Simulation summary

1. BAlPSb in Pmm2, No. 25: PET-OMat-S (machine-learned potential) K0 79 GPa
2. PbAs₂Se₂Te₂ in R3̄m, No. 166: r2SCAN+rVV10 K0 37 GPa
3. Pt₄Pd in R3̄m, No. 166: DFT (PBE) K0 231 GPa
4. PbGeSi₁₄ in P4̄2m, No. 111: GFN1-xTB (tight binding) K0 77 GPa
5. GaAl₂As₃ in I4̄m2, No. 119: PET-MAD-S 1.6 (machine-learned potential) K0 67 GPa
6. PtCoAl₄ in I422, No. 97: MACE-MPA-0 (machine-learned potential) K0 131 GPa
7. Hf₄CoIr₃Sb₄ in P4̄3m, No. 215: DFT-LDA K0 185 GPa
8. α-GaN: PW91 K0 186 GPa [experiment: bulk modulus 195 GPa (wurtzite)]
9. TiTaCo6 in P4/mmm: SevenNet-l3i5 (machine-learned potential) K0 187 GPa
10. ordered In₀.₅Al₁.₅O₃ in R3, No. 146: SevenNet-0+D3(BJ) (machine-learned potential) K0 201 GPa
11. GaAl₂As₂P in P3m1, No. 156: DFT (PBEsol) K0 76 GPa
12. cryolite-type Na₃LuF₆ in P2₁/c, No. 14: PET-MAD-S 1.6 (machine-learned potential) K0 45 GPa
13. Mg₃Sb₂ in P3̄m1, No. 164, on the lattice of Mg3Bi2: BLYP+D3(BJ) K0 34 GPa [experiment: unstrained Mg3Sb2 (trigonal CaAl2Si2-type, P-3m1): bulk modulus 38 GPa (300 K, equation of state fit to powder XRD)]
14. HfZrNb2W2 in Pmma: PET-OMAD-S (machine-learned potential) K0 171 GPa
15. ordered In₀.₄Ga₀.₂Al₀.₄P in Imm2, No. 44: PET-OMat-S (machine-learned potential) K0 71 GPa
16. CoNi₂Sn₆ in I4/mmm, No. 139: PET-OMat-S (machine-learned potential) K0 79 GPa
17. Al₂Pt in Fm3̄m, No. 225, on the lattice of Al2Cu: DFT (PBEsol) K0 198 GPa
18. RuFe3Si4 in R3: DFT (PBE) K0 217 GPa
19. BP in P6₃/mmc, No. 194: rVV10 K0 70 GPa [experiment: BP (F-43m): bulk modulus 173 GPa]
20. MgNi₃O₄ in R3̄m, No. 166: rigid-ion Morse (force field) K0 186 GPa
21. Sc₂LuAlO₆ in R3, No. 146: DFT (PBE) K0 177 GPa
22. BaCaO2 in P-6m2: DFT (PBE) K0 78 GPa
23. Sn2Si5C2Ge5 in R3m: PET-MAD-S 1.6 (machine-learned potential) K0 84 GPa
24. cubic RbPbI3 in Pm-3m: PET-OMat-S (machine-learned potential) K0 15 GPa